BaOTeZn (P3m1) was studied in HSEsol, where its calculated least direct gap equals 2.87 eV, its density equals 5.78 g/cm³ and its energy above competing phases equals 48 meV/atom.
O$_{4}$RhRu (Cmmm) was studied in r²SCAN, where its magnetic moment equals 0.00 μB per atom.
Fe$_{2}$NNaO$_{2}$ (Cm) was studied in r²SCAN, where its density equals 3.93 g/cm³, its energy above competing phases equals 57 meV/atom and its cohesive energy equals 4.67 eV/atom.
Within r²SCAN+rVV10, Cl$_{2}$Cs$_{2}$GeI$_{4}$ (I4/mmm) is found to have a formation energy of -1.17 eV per atom.
FeO$_{3}$V (R$\bar{3}$) (start: HSE06) was studied in G0W0 from HSE06, where its band gap by G0W0 from HSE06 equals 1.67 eV, its least direct gap within one spin by G0W0 from HSE06 equals 1.85 eV, its splitting of the conduction edge between the spins by G0W0 from HSE06 equals 1.77 eV and its splitting of the valence edge between the spins by G0W0 from HSE06 equals 2.06 eV.
AsBaFe$_{2}$Te$_{2}$ (Cmcm) was studied in r²SCAN+rVV10, where its magnetic moment equals 0.00 μB per atom.
Cs$_{2}$FeNiO$_{4}$ (I$\bar{4}$) (double counting: following, kelvin: 600) was studied in PBEsol+DMFT at 600 K, paramagnetic, where its gap of the paramagnet by DMFT equals 3.1 eV, its paramagnet's largest lasting local moment along one axis by DMFT equals 4.6 μB and its largest instantaneous local moment along one axis by DMFT equals 4.59 μB.
Within r²SCAN+rVV10, Br$_{3}$MgTl (Pnma) is found to have a formation energy of -1.39 eV per atom.
MnFe2As (Fm-3m) was studied in GGA-PBE, where its density equals 8.67 g/cm³, its energy above competing phases equals 106 meV/atom, its cohesive energy equals 4.20 eV/atom and its states at Fermi level equals 0.87 per eV per atom.
Within r²SCAN+U, MnOsO4 (C2/m) is found to have a largest atomic moment of 3.28 μB, a magnetisation of 0.00 T and a lead of parallel spins over the best other order of -34.8 meV per magnetic atom.
In the lab, BaCuB2O5 (C2) shows a volume of 13.04 Å³/atom (diffraction). BaCuB2O5 (C2) was studied in GGA-PBE, where its volume equals 13.7 Å³ per atom.
As measured, Ba(N3)2 (P21/m) has a density of 3.22 g/cm³. Ba(N3)2 (P21/m) was studied in r²SCAN+rVV10, where its density equals 3.31 g/cm³, its energy above competing phases equals 53 meV/atom and its cohesive energy equals 4.72 eV/atom.
K3O(N3) (Cmmm) was studied in r²SCANh, where its calculated band gap equals 2.15 eV.
ReBeP (I4mm) was studied in r²SCAN, where its volume equals 11.3 Å³ per atom.
BaLa$_{2}$Se$_{4}$ (I$\bar{4}$2d) was studied in HSE, where its calculated band gap equals 2.60 eV.
Within HSEsol, Cu$_{4}$MgSSe$_{2}$ (R$\bar{3}$m) is found to have a calculated least direct gap of 1.01 eV, a density of 6.04 g/cm³ and an energy above competing phases of 30 meV/atom.